DFT results

PET-OMAD-S (machine-learned potential) run on tetragonal TaTcIrIn in #131 finished: cell volume per atom = 16.0 Å³/atom
r²SCAN+D3(BJ) run on triclinic C3H6N10O3 in #1, at 4 gigapascals finished: lattice parameter b = 6.730 angstrom, lattice parameter c = 7.170 angstrom, ρ_calc = 2.152 g cm⁻³, mean nearest-neighbor separation = 1.187 angstrom, d_min(O–first shell) = 0.994 angstrom, (V − V0)/V0 = -12.41 % [observed: C3H6N10O3 (P1): a = 3.994, b = 6.999, c = 7.979 Å (single crystal, 296 K, single-crystal XRD, on the paper's own axes)]
HSE06+D3(BJ) run on C16H8N2 in P-1, at 3 GPa finished: calculated energy gap = 1.81 eV
PBEsol run on In2Ga3AlAs6 in P1, C2 order with 43% unlike pairs finished: E − E(C222 ordering) = -1.238 meV/atom
HSE06 run on rhombohedral NaZn4As3 in #166, under uniaxial strain of -1.6% in the [11-20] direction finished: calculated energy gap = 0.66 eV
r²SCAN-L run on monoclinic SbB3N4 in #8 finished: density of states within about 0.2 eV of the Fermi energy = 0.174 states/eV per atom
PBEsol run on ZrP in P63/mmc, on the lattice of NpP finished: softest optical mode frequency at q = 0 (negative if unstable) = 139.3 1/cm
M08-SO run on rhombohedral C4F6 in #166, at 3 gigapascals finished: calculated energy gap = 10.65 eV